When Al3Ag [P-6m2, No. 187] is calculated with EAM (force field), the atomic volume is 17 Å3/atom.

When BN [P-6m2] (-1.5% biaxial strain in the (0001) plane) is calculated with GFN1-xTB (tight binding), the atomic volume is 9 Å3/atom. When unstrained BN (F-43m) is measured, the volume is 5.91 Å³/atom (diffraction).

We ran r2SCAN on Nb2AlC MAX phase [P63/mmc] and found that its e-ph resistivity at room temperature (I ∥ ab) is 11.85 micro-ohm cm, its phonon-limited resistivity along the c axis at room temperature is 60.19 micro-ohm cm, its total EPC strength λ is 0.346 and its electron mean free path λ (300 K) is 8.996 nm. Experiment gives it a resistivity of 29 μΩ cm (300 K) and a resistivity of 39 μΩ cm (295 K).

We ran MACE-MPA-0 (machine-learned potential) on antifluorite Na2S [Fm-3m, No. 225] (ε_biax = +3% in the (110) plane) and found that its atomic volume is 25 Å3/atom. When unstrained Na2S (Fm-3m) is measured, the volume is 23.39 Å³/atom (diffraction).

We ran SevenNet-l3i5 (machine-learned potential) on NbTaC [P3m1, No. 156] and found that its Voigt–Reuss–Hill shear modulus is 89.30 GPa, its Hill Young's modulus EH is 237.8 GPa, its single-crystal elastic constant C11 is 352.2 GPa, its single-crystal elastic constant C12 is 146.3 GPa, its single-crystal elastic constant C13 is 175.9 GPa and its single-crystal elastic constant C33 is 437.5 GPa.

We ran LDA on HfNbTiN3 [I4mm] (on the lattice of HfZrTiN3) and found that its N(E) within ~0.2 eV of EF is 0.358 states/eV per atom.

When fluorite-type Al2Au is calculated with PBEsol (remark: without LO-TO splitting), the highest Γ-point phonon frequency is 264 cm^-1.

We ran PBEsol on ordered Al0.75Ga0.25As [P-43m, No. 215] and found that its formation energy is -0.4 eV atom⁻¹.

When HfTi2C3 [I4/mmm, No. 139] is calculated with PBEsol, the single-crystal elastic constant C33 is 549.0 GPa, the single-crystal elastic constant C44 is 167.2 GPa, the intraband plasma frequency ωp (isotropic average) is 2.857 eV, the in-plane Drude plasma frequency is 2.754 eV, the product of resistivity and electron mean free path, averaged over directions is 34.20 10⁻¹⁶ Ω m² and the resistivity–mean free path product in the basal plane is 35.86 10⁻¹⁶ Ω m².

We ran PBE on Pt2La [Fd-3m, No. 227] (using the YPt2 cell parameters) and found that its N(E) within ~0.2 eV of EF is 0.376 states/eV per atom.

We ran PBEsol on TiN (uniaxial [111] strain of -1%) and found that its atomic volume is 9 Å3/atom. Experiment gives unstrained TiN (Fm-3m) a volume of 9.49 Å³/atom (diffraction).

When AlIn2P3 [P-3m1, No. 164] is calculated with PBEsol, the lowest optical phonon frequency at Γ (imaginary shown as negative) is 84.73 cm^-1.

We ran HSE06 on AlBNP [P3m1] and found that its calculated band gap Eg is 2.0 eV.

We ran PBEsol+D3 on AuCs [Pm-3m, No. 221] (uniaxial [001] strain of -2.4%) and found that its directionally averaged hole effective mass (harmonic mean) is 0.112 m0.

We ran HSE06 on ZnS [F-43m, No. 216] (using the ZnSe cell parameters) and found that its calculated band gap Eg is 2.7 eV. In the lab, unstrained ZnS (zinc blende, F-43m) shows a band gap of 3.68 eV (direct, bulk).

When KF [Fm-3m] is calculated with PBEsol, the Voigt–Reuss–Hill shear modulus is 18.41 GPa, the Hill Young's modulus EH is 46.82 GPa, the single-crystal elastic constant C11 is 72.70 GPa, the single-crystal elastic constant C12 is 15.00 GPa, the single-crystal elastic constant C44 is 13.51 GPa and the VRH Poisson's ratio is 0.272. Measurements on it find a shear modulus of 17 GPa (rocksalt), a Young's modulus of 41 GPa, a C11 of 65.6 GPa (NaCl type, single crystal, 298 K), a C12 of 14.6 GPa (NaCl structure, single crystal, 298 K, adiabatic, ultrasonic), a C44 of 12.5 GPa (rocksalt) and a Poisson's ratio of 0.275 (isotropic average of measured elastic constants).

We ran PET-MAD-S 1.6 (machine-learned potential) on AlB2-type TiB2 (uniaxial [1-100] strain of -1.2%) and found that its lowest optical phonon frequency at Γ (imaginary shown as negative) is 490.5 cm^-1.

When BaTe3 [P-421m] (on the lattice of BaSe3) is calculated with PBEsol, the average nearest-neighbor distance is 3.035 angstrom and the mean first-shell distance at the Te site is 2.941 angstrom.

When Be2CaP2 [P-3m1, No. 164] is calculated with r2SCAN, the formation energy is -0.9 eV atom⁻¹.

When delta-AuSn [P63/mmc] (at 6 GPa) is calculated with PBEsol+D3(BJ), the N(E) within ~0.2 eV of EF is 0.310 states/eV per atom and the mean Fermi speed is 11.60 10⁵ m/s.

We ran PBEsol on ZrWC2 [P-6m2] and found that its bulk elastic modulus is 308 GPa.

When stannite-type ZnCu2GeS4 is calculated with PET-OMAD-S (machine-learned potential), the bulk elastic modulus is 82 GPa.

When ordered Sc0.5In0.5N [P4/mmm, No. 123] is calculated with PBEsol, the atomic volume is 12 Å3/atom.

When rock-salt BaTe [Fm-3m] is calculated with PW91, the calculated band gap Eg is 1.5 eV.